compound & symmetry & expt. & functional & remark & theoretical band gap [eV] \\
\hline
chalcopyrite silver indium selenide & - & band gap = 1.2 eV (powder, optical band gap) & r2SCAN+rVV10 & - & 0.37 \\
tetragonal SrPd$_4$Sb$_2$ & I4/mcm & - & r2SCAN+rVV10 & - & 0.00 \\
Mg4TeSe3 & R3m & - & HSE06 & - & 2.43 \\
BN & Fmm2 & BN (phase not stated): band gap = 6.4 eV (300 K, indirect) & an optimally tuned hybrid & - & 5.66 \\
hexagonal BaSb & P$\bar{6}$2m & - & HSE06 & - & 0.71 \\
monoclinic arsenic trisulfide (As$_2$S$_3$) & P2$_1$/c & band gap = 2.5 eV (monoclinic) & HSE06+D3 & - & 2.51 \\
YRh2Si & P63/mmc & - & GGA-PBEsol & - & 0.00 \\
monoclinic Ag$_2$HgSiTe$_2$Se$_2$ & C2 & - & HSE06 & - & 1.01 \\
Sr2HoSbO6 & P21/c & - & HSE06 & 4f levels left out & 5.71 \\
tetragonal MgBeSi$_2$P$_4$ & I$\bar{4}$ & - & HSE06 & - & 1.97 \\
tetragonal ordered Cd$_{0.25}$Zn$_{0.75}$S & I$\bar{4}$2m & Cd0.25Zn0.75S (alloy, P63mc): band gap = 3.2 eV (film, optical absorption) & r2SCAN+rVV10 & - & 2.29 \\
Sb4Se3 & Pnma & - & HSE06 & - & 1.83 \\